Calculated properties

crystal  space group  system  theory  remark  result  measured
2H delafossite copper indium oxide  -  -  GW (G0W0 from PBE)  -  calculated smallest direct gap 1.883 eV  -
tetragonal Al3PN2  I-4m2, #119  -  PET-OMat-S (machine-learned potential)  -  cell volume per atom 13.4 Å³ per atom  -
orthorhombic TiTaCu2  Pmmm, #47  constrained to the TiTaAl2 lattice  DFT-PBE  -  average DOS within approximately ±0.2 eV of the Fermi level 1.153 states/eV per atom; average vF 3.530 10⁵ m/s  -
trigonal CaAlSiH  P3m1, #156  biaxially strained by -1% in the (0001) plane  revPBE+D3(BJ)  -  electron effective mass 0.37 mₑ  -
trigonal ScAgSe2  P-3m1, #164  biaxially strained by +0.75% in the (0001) plane  PET-OMAD-S (machine-learned potential)  -  strain energy 0.749 meV per atom; direction-averaged in-plane stress σip (positive for tension) 0.765 GPa  -
fluorite-type LaH2  Fm-3m  -  DFT (LDA)  without LO-TO splitting  highest-frequency Γ mode without LO–TO splitting 983 cm⁻¹  -
tetragonal ZrCO4  I41/amd, #141  -  PET-OMAD-S (machine-learned potential)  -  elastic stiffness c44 130.6 GPa; isotropic Poisson ratio (VRH) 0.270; longitudinal wave speed cL in a polycrystal 8.627 km/s; polycrystalline shear wave velocity 4.845 km/s; Debye temperature from elastic constants 763.3 K  -
tetragonal RbKBr2  P4/mmm, #123  -  LAK  -  cell volume per atom 38.2 Å³ per atom  -
tetragonal K2CdCl4  I4/mmm, #139  -  DFT-PBEsol  without LO-TO splitting  highest-frequency Γ mode without LO–TO splitting 262 cm⁻¹  -
cubic boron nitride (BN)  F-43m, #216  at 4 gigapascals  DFT-PBEsol  without LO-TO splitting  highest-frequency Γ mode without LO–TO splitting 1062 cm⁻¹  BN (zinc blende, F-43m) at ambient pressure: highest zone-centre phonon = 1055 cm⁻¹ (UV Raman)
wurtzite InN  P63mc  at 4.5 GPa  PET-MAD-S 1.6 (machine-learned potential)  -  cell volume per atom 15.1 Å³ per atom  InN (P63mc) at ambient pressure: volume = 15.39 Å³/atom (diffraction)
trigonal BeZnS2  P3m1, #156  -2% uniaxial deformation along [0001]  DFT-PBEsol  -  calculated smallest direct gap 3.301 eV  -
B1 barium monoxide  -  at 3 gigapascals  rigid-ion Morse (force field)  -  cell volume per atom 19.9 Å³ per atom  -
AlBP2  P3m1  -  DFT-PBEsol  -  electron effective mass 0.29 mₑ  -
GaAl2N3  P3m1  -3% biaxial strain in the (0001) plane, other dimensions held  GW (G0W0 from PBE)  -  calculated Eg 4.09 eV  GaAl2N3 (alloy, P63mc): band gap = 4.87 eV (film, optical transmittance and reflectance)
beta′-CuZn  -  under biaxial strain of +2% in the (111) plane, other dimensions fixed  SevenNet-0 (machine-learned potential)  -  strain energy 7.849 meV per atom; direction-averaged in-plane stress σip (positive for tension) 4.630 GPa  -